DFT results

When MgSbO2F (space group P21/m) (+1% uniaxial strain along [001]) is calculated with HSE, the calculated smallest direct gap is 4.849 eV. We ran HSE on Na2GaAlO4 (space group I-4) and found that its calculated smallest direct gap is 5.415 eV. We ran GW (G₀W₀@PBEsol) on ZnCdGa4O8 (space group C2/m) (+3.6% shear strain between [001] and [010]) and found that its calculated smallest direct gap is 2.520 eV. When Rb2CdF2Cl2 (space group I4/mmm) (at 4.5 GPa) is calculated with HSE, the calculated smallest direct gap is 5.840 eV. We ran HSE on TiSi2C3 (space group P3m1) (at 5 GPa) and found that its calculated smallest direct gap is 2.020 eV. We ran HSE12s on HgCd2Te3 (space group Pmn21) (on the lattice of PbCd2Te3) and found that its calculated smallest direct gap is 1.567 eV. Experiment gives Y3GaO6 (Cmc21) at ambient pressure a band gap of 5.49 eV (powder, UV-visible absorption). When Y3GaO6 (space group Cmc21) (at 4 GPa) is calculated with HSE, the calculated smallest direct gap is 5.718 eV. In the lab, LiO (P63/mmc) shows an optical gap of 3.0 eV (powder, 295 K, UV/Vis diffuse reflectance). We ran r2SCAN+D3(BJ)-ATM on hexagonal LiO and found that its calculated smallest direct gap is 2.864 eV.